Simulation summary

r2SCAN+D3(BJ) run on SnSeS (space group P1), -0.5% biaxial strain in the (001) plane finished: calculated E_gap = 1.03 eV [measured: SnSeS (alloy, P-3m1): band gap = 1.59 eV (nanostructure, diffuse reflectance)]
MACE-MPA-0 (machine-learned potential) run on CHfSiSn (space group No. 25) finished: formation enthalpy = 0.29 eV per atom
r2SCAN meta-GGA run on HfTe2, two-dimensional crystal (remark: doubtful: the gap is so narrow that the bands may be crossed or inverted) finished: calculated minimum vertical band gap = 0.848 eV
HSE06@PBE run on HfLi8O6 (space group No. 148), -1% (0001) biaxial strain finished: calculated minimum vertical band gap = 7.339 eV
PBE+D3(BJ) run on InNPSb (space group No. 156), biaxially strained by +2% in the (0001) plane, cell otherwise fixed finished: average nearest-neighbor distance = 2.365 angstrom, smallest first-neighbour distance of phosphorus = 2.582 angstrom, largest P–ligand distance in the first coordination shell = 2.582 angstrom
PBE+U run on Cd2GdPt9 (space group No. 127) finished: total magnetic moment per atom = 0.58 μB/atom
DFT (PBEsol) run on Nb2TiTaO8 (space group Cm) finished: N(E) within ~0.4 eV of EF = 0.218 states/eV per atom
DFT-LDA run on antiperovskite AlNTi3, at a pressure of 3 GPa finished: calculated E_gap = 0.00 eV
DFT (PBE) run on AgGeNaO3 (space group No. 25) finished: theoretical density = 4.676 g/cm3, average nearest-neighbor distance = 1.928 angstrom, lattice constant a = 3.139 angstrom, b = 11.11 angstrom, lattice constant c = 5.120 angstrom, average of the 3 shortest interatomic distances from the Na site = 2.253 angstrom
DFT (PBEsol) run on CaCu5 (space group No. 191) finished: theoretical density = 6.835 g/cm3, average nearest-neighbor distance = 2.535 angstrom, lattice constant a = 5.022 angstrom, lattice constant c = 3.980 angstrom, average of the 18 shortest interatomic distances from the Ca site = 3.102 angstrom [measured: a = 5.09 Å (hP6)]
HSE06 hybrid DFT run on HfO4Zr (space group No. 7), -1% (001) biaxial strain finished: calculated E_gap = 5.75 eV
r2SCAN meta-GGA run on PbSi5Ge6 (space group P3m1), +3% uniaxial strain along [0001], other dimensions held finished: N(E) within ~0.4 eV of EF = 0.129 states/eV per atom, E(ε) − E(0) = 9.486 meV/atom, σ (uniaxial, tension positive) = 4.504 GPa